compound; symmetry; case; lab value; theory; remark; result
ZnSeO3; Pnma; P substituting for O (1-fold site), 8.33% P; -; BEEF-vdW; -; "total spin moment ms of the cell 1 μ_B; maximum local spin moment 0.353 μ_B"
Cu3VSe4; P-43m, cubic; Zn(Cu), 1 in 12; -; r2SCAN; -; "total spin moment ms of the cell 1 μ_B; maximum local spin moment 0.717 μ_B"
CaRh2Al2; P4/nmm, tetragonal; (100) surface plane, 4.3 Å film; -; r2SCAN; -; density of states within about 0.2 eV of the Fermi energy 0.590 states/eV per atom
Cu4MnSi2S7; P1; -; -; r2SCAN; -; "theoretical largest spacing between adjacent energy levels near the Fermi level 1.337 eV; theoretical energy separation between the highest filled and lowest empty states 1.337 eV"
LaB2C; R-3m; neutral B-on-C antisite, 48-atom cell, from the pure elements; -; PBEsol; -; formation energy E_f 0.84 eV
Rb2LiAsO4; P21; Ba substituting for Rb (7-fold site), 1 in 8; -; HLE16; -; "total spin moment ms of the cell 0.999 μ_B; maximum local spin moment 0.256 μ_B"
LaIrAl2; R3m, rhombohedral; -; -; HISS+SOC; -; "density of states within about 0.2 eV of the Fermi energy 0.547 states/eV per atom; mean Fermi velocity ⟨vF⟩ 4.453 10⁵ m/s"
PbAt2; R-3m; sheet, 1 layer; -; LDA; -; electron affinity 4.17 eV
NbAu2; P6/mmm, hexagonal; Zr(Au), 8.33% Zr; -; r2SCAN+SOC; -; density of states within about 0.4 eV of the Fermi energy 0.592 states/eV per atom
AgAu3In4O8; R-3m; -; -; PBEsol; -; bulk modulus 132 GPa
TiMo2; Fd-3m; Mn substituting for Mo, 1 in 16; -; HSEsol; -; density of states within about 0.4 eV of the Fermi energy 0.429 states/eV per atom
VW4Si3; I4/mcm, tetragonal; -; -; MACE-MPA-0 (machine-learned potential); -; bulk modulus 293 GPa
Sc3HfSn2C2; P3m1, trigonal; (11-20) surface plane, 6.7 Å film; -; PET-MAD-S 1.6 (machine-learned potential); -; surface energy 1.75 J/m^2
Mg3BN3; P4/mmm, tetragonal; (110) surface plane, 4.4 Å film; -; HSE12s; doubtful: it includes the strain energy of another functional's geometry; surface energy 0.81 J/m^2
M'-YTaO4; P2/c, monoclinic; Sc(Y), 1 in 4; YTaO4 (P2/c): optical gap = 5.1 eV (at an unstated temperature, from absorption and luminescence, on a powder); AM05; -; "theoretical largest spacing between adjacent energy levels near the Fermi level 4.027 eV; theoretical energy separation between the highest filled and lowest empty states 4.027 eV"
Li3Tl2Br5; C2/m, monoclinic; -; -; r2SCAN+SOC; -; hole eff. mass (directional harmonic avg.) 0.700 m_0
LiNb3O8; Cmcm, orthorhombic; Pb(Li), 1 in 4; -; rev-vdW-DF2; doubtful: it includes the strain energy of another functional's geometry; energy of substitution 1.99 eV
Mg2Zn3Al; R-3m, rhombohedral; neutral Al(Zn), 24-atom cell, from the pure elements; -; r2SCAN; -; formation energy E_f 0.28 eV
BaMgS2; -; (001) film, about 9 Å thick (on the ordered crystal's own axes), with Pb for the outermost Ba; -; TASK; -; E_vac − E_VBM 5.48 eV
TiRuCoGe; F-43m, cubic; neutral Ge(Co), 32-atom cell; -; r2SCAN; -; "density of states within about 0.4 eV of the Fermi energy 0.405 states/eV per atom; spin polarisation of the electronic states near the Fermi level 71.90 %; total spin moment ms of the cell 8.976 μ_B; maximum local spin moment 1.274 μ_B"
RuPtO4; P21/c, monoclinic; (010) surface plane, 6.7 Å film; -; r2SCAN+SOC; -; theoretical E_gap 0.00 eV
MnFe8Pt2Pd; Pm, monoclinic; neutral Mn(Fe) (site 2 of 5), 24-atom cell, from the pure elements; -; r2SCAN; "not the ground state; doubtful: it includes the strain energy of another functional's geometry"; formation energy E_f -0.18 eV
TaCo2; Fd-3m; Hf substituting for Ta, 1 in 8; -; r2SCAN; doubtful; total spin moment ms of the cell 23.75 μ_B
Fe4Al3; I4/mmm, tetragonal; (001) surface plane, 9.8 Å film; -; HSE06; doubtful: it includes the strain energy of another functional's geometry; surface energy 1.16 J/m^2
WIr3Co2; C2/m, monoclinic; -; -; PBEsol; -; lowest zone-centre optic mode frequency (negative when imaginary) 86.24 1/cm
Ga6AlN3P4; R3m, rhombohedral; neutral Vac(P) (site 1 of 4), 42-atom cell; -; PBEsol; doubtful: it relaxed to a cell whose proportions differ from the given one's by over 8%; theoretical energy separation between the highest filled and lowest empty states 0.000 eV
MgPd3P; P21/m; (010) surface, 7.8 Å film; -; optB86b-vdW; -; density of states within about 0.2 eV of the Fermi energy 0.534 states/eV per atom
MoNi2Cu; P4/mmm, tetragonal; (110) surface plane, 7.3 Å film; -; PBEsol; -; surface energy 2.63 J/m^2
Mo2STe3; -; sheet; -; LDA; doubtful; electron affinity 4.46 eV
InSn2; I4/mmm, tetragonal; (001) surface plane, 14.7 Å film; -; TM; doubtful: the cell isn't fully relaxed; work function Φ 4.03 eV
Ag2CdGeSe2Te2; Fmm2; (110) surface, 9.2 Å film; -; r2SCAN; -; E_vac − E_VBM 5.36 eV
ZrTiIr2Co2Zn2; P-4m2, tetragonal; -; -; r2SCAN; -; density of states within about 0.4 eV of the Fermi energy 0.319 states/eV per atom